Compound, Space group, Case, Functional, Mean atomic volume [Å³ per atom], experimental value
Ti2Ir2Co2ZnAl, P-4m2, -, r²SCAN, 13, -
Gd2BiO2, I4/mmm, -, HSE, 21, -
ordered Zr0.75Ti0.25S2, Cmmm, -, r²SCAN, 22, -
argyrodite Li6PS5Cl, -, -, DFT-LDA, 19, -
Ga8Te3Se5, P3m1, +1.5% biaxial strain in the (0001) plane, PET-MAD-S 1.6+D3(BJ) (machine-learned potential), 27, -
ordered Sr0.5Ca1.5IrAgN, Pmma, -, PET-MAD-S 1.6 (machine-learned potential), 20, -
VSn, P6/mmm, under biaxial strain of +1% in the (10-10) plane, r²SCAN, 20, -
IrNi5, P-62m, under biaxial strain of +0.75% in the (0001) plane, r²SCAN, 11, -
LuGeNO2, Imma, -, TM, 11, -
SrI2, R-3m, -, r²SCAN+rVV10, 46, SrI2 (Pbca): volume = 41.45 Å³/atom (diffraction)
BaCeCo2O6, P4/mmm, -, SevenNet-l3i5 (machine-learned potential), 12, -
ordered FeIn0.5Ga1.5Se4, C2, spin-restricted, GGA-PBEsol, 24, -
MgZnSe2, P3m1, -, PBEsol+D3, 24, -
Ag3Cu4, I4/mmm, -, GGA-PBEsol, 14, -
In3Ga3NP4As, P1, under biaxial strain of -0.75% in the (010) plane, PET-OMAD-S+D3(BJ) (machine-learned potential), 20, -
C50H60N4S2, P-1, pressurized to 2 GPa, r²SCAN+D3(BJ), 8, "C50H60N4S2 (P-1) at ambient pressure: volume = 9.71 Å³/atom (293 K, diffraction)"